{"compound": "GeSb2Se4", "space_group": "R3m", "method": "r2SCAN+rVV10", "calculated least direct gap slope with log volume [eV]": 0.05, "hydrostatic bulk modulus [GPa]": 31.5}
{"compound": "MnGa2SeS3", "space_group": "P1, No. 1", "method": "r²SCAN", "calculated least direct gap slope with log volume [eV]": -1.90, "log moment slope with log volume": 0.05, "hydrostatic bulk modulus [GPa]": 42.8}
{"compound": "LuTaO4", "space_group": "P21/c", "method": "r²SCAN", "calculated least direct gap slope with log volume [eV]": 1.73, "hydrostatic bulk modulus [GPa]": 128}
{"compound": "Ba3NdRu2O9", "space_group": "P63/m, No. 176", "method": "r²SCAN", "remark": "4f levels left out; 4f moments left out", "calculated least direct gap slope with log volume [eV]": 2.39, "log moment slope with log volume": 0.14, "hydrostatic bulk modulus [GPa]": 123}
{"compound": "MgHfO3", "space_group": "R3c, No. 161", "method": "r²SCAN", "calculated least direct gap slope with log volume [eV]": -4.44, "hydrostatic bulk modulus [GPa]": 171}
{"compound": "AgTeOF3", "space_group": "P42/n, No. 86", "method": "r²SCAN", "calculated least direct gap slope with log volume [eV]": -0.19, "hydrostatic bulk modulus [GPa]": 39.8}
{"compound": "La2ScInO6", "space_group": "P21/c", "method": "r²SCAN", "calculated least direct gap slope with log volume [eV]": -1.48, "hydrostatic bulk modulus [GPa]": 163}
{"compound": "Nd2Ta2O7Cl2", "space_group": "C2/m, No. 12", "method": "r²SCAN", "remark": "4f levels left out", "calculated least direct gap slope with log volume [eV]": -2.64, "hydrostatic bulk modulus [GPa]": 135}
{"compound": "Cs2Cd(SeO3)2", "space_group": "R-3m, No. 166", "method": "r²SCAN", "calculated least direct gap slope with log volume [eV]": -3.12, "hydrostatic bulk modulus [GPa]": 39.9}
{"compound": "RbPbPS4", "space_group": "Pnma, No. 62", "method": "r2SCAN+rVV10", "calculated least direct gap slope with log volume [eV]": 1.88, "hydrostatic bulk modulus [GPa]": 20.7}
{"compound": "TlTmSe2", "space_group": "R-3m, No. 166", "method": "r2SCAN+rVV10", "remark": "4f levels left out", "calculated least direct gap slope with log volume [eV]": 0.33, "hydrostatic bulk modulus [GPa]": 48.1}
{"compound": "MgTe", "space_group": "R-3m, No. 166", "method": "r2SCAN+rVV10", "calculated least direct gap slope with log volume [eV]": 2.20, "hydrostatic bulk modulus [GPa]": 12.9}
{"compound": "KZn4Sb3O12", "space_group": "R3, No. 146", "method": "r²SCAN", "calculated least direct gap slope with log volume [eV]": -4.87, "hydrostatic bulk modulus [GPa]": 127}
{"compound": "LaMnGeO5", "space_group": "P-1", "method": "r2SCAN+U", "calculated least direct gap slope with log volume [eV]": 0.10, "log moment slope with log volume": 0.21, "hydrostatic bulk modulus [GPa]": 122}
{"compound": "BaMoO4", "space_group": "P21/m, No. 11", "method": "r²SCAN", "calculated least direct gap slope with log volume [eV]": 1.66, "hydrostatic bulk modulus [GPa]": 29.6, "lab value": "BaMoO4 (scheelite, I41/a): bulk modulus = 56 GPa (high-pressure synchrotron powder X-ray diffraction)"}
{"compound": "C6H5FN2O4", "space_group": "Pc, No. 7", "method": "r2SCAN+rVV10", "calculated least direct gap slope with log volume [eV]": 0.02, "hydrostatic bulk modulus [GPa]": 7.9}